Simulation summary

Calculations on Hf$_{5}$Pt$_{18}$Zr$_{4}$ [F$\bar{4}$3m] with r2SCAN yield a volume of 16.9 Å³ per atom. With HSE06, we obtain for AlSi3N [Cc] a theoretical least direct gap of 1.60 eV. With r2SCAN, we obtain for tantalum phosphide [P6$_{3}$/mmc] an energy of formation of -0.92 eV per atom. Calculations on iridium trioxide [R$\bar{3}$c] with r2SCAN yield a shear modulus of 102 GPa and a Young's modulus of 244 GPa. With PBEsol, we obtain for Cu$_{6}$Sn$_{5}$ [C2/m] a bulk modulus of 97 GPa. Experiment gives Cu6Sn5 (C2/c) a bulk modulus of 84.4 GPa (ultrasonic pulse-echo). With r2SCAN, we obtain for Li$_{7}$Nb$_{9}$O$_{18}$ [P6$_{3}$/mmc] a volume of 10.2 Å³ per atom. With r2SCAN+rVV10, we obtain for GaIn$_{2}$Rh [P4$_{2}$/mnm] a density of 8.15 g/cm³, an energy above competing phases of 24 meV/atom, a cohesive energy of 3.93 eV/atom and a states at Fermi level of 0.36 per eV per atom. With a hybrid's calculation of manganese's light (HSE06 ΔSCF on r2SCAN+U's structure, scaled to measurement), we obtain for zinc silicate phase II an energy of Mn²⁺'s emission of 2.31 eV. With r2SCAN+rVV10, we obtain for HSn$_{7}$ [P$\bar{3}$m1] a barrier to sliding of 9.81 meV/Å² and a barrier to sliding, at the harder gap if there are two of 9.81 meV/Å². With r2SCAN+rVV10, we obtain for vanadium dioxide [P6$_{3}$/mmc] a barrier to sliding of 1.39 meV/Å² and a barrier to sliding, at the harder gap if there are two of 1.39 meV/Å². With r2SCAN, we obtain for BaPt3O4 [Pm-3n] an energy of formation of -1.07 eV per atom. Calculations on Y8O7(O2)5 [P-1] with r2SCAN+rVV10 yield a theoretical band gap of 3.71 eV.